Computed values

Compound & Space group & System & Theory & Remark & Result & measured \\
\hline
alpha-lithium gallate & - & - & Boltzmann equation in r2SCAN & - & share of the lattice thermal conductivity that is tunnelling between modes at 300 K by the Boltzmann equation in r2SCAN 3.62 %; ratio of the best direction's lattice thermal conductivity to the worst's at 300 K by the Boltzmann equation in r2SCAN 2.14; lattice thermal conductivity in its worst direction at 300 K by the Boltzmann equation in r2SCAN 6.17 W/(m K); mean width of the phonons, as a share of their frequency, at 300 K by the Boltzmann equation in r2SCAN 3.47 %; mean lattice thermal conductivity at 300 K by the Boltzmann equation in r2SCAN 10.86 W/(m K); mean lattice thermal conductivity in r2SCAN at 300 K in grains of 20 nm 5.69 W/(m K) & LiGaO2 (Pna21): thermal conductivity 17 W/(m K) (single crystal, 295 K, 3-omega) \\
Mg$_2$RuH$_6$ & Fm$\bar{3}$m & - & r2SCAN with independent particles and HSE06's gap, at 589 nm & - & birefringence at 589 nm, if that lies below the direct gap 0.000; refractive index at 589 nm, if that lies below the direct gap 2.23 & - \\
Ga$_4$AsP$_3$ & P$\bar{4}$3m & (110)-oriented surface & r2SCAN meta-GGA & - & surface energy 0.86 J/m² & - \\
half-Heusler MgCuSn & - & wavelength: 633, thickness: 10 & PBEsol, for the best-conducting or the mean polarisation & - & energy of the lowest plasmon for the best-conducting or the mean polarisation 1.83 eV & - \\
CaAs$_2$P & P$\bar{1}$ & - & r2SCAN+rVV10 & - & energy of formation -0.69 eV per atom & - \\
TiPo & P63/mmc & - & r2SCAN meta-GGA & - & net moment 0.00 μB per atom & - \\
scheelite-type PbWO4 & I41/a & - & r2SCANh & without LO-TO splitting & top optical phonon 936 cm⁻¹ & highest zone-centre phonon 906 cm⁻¹ (scheelite, 300 K, Raman scattering) \\
Ag2HgSSnTe3 & Cm, No. 8 & - & r2SCAN+rVV10 & - & volume 30.6 Å³ per atom & - \\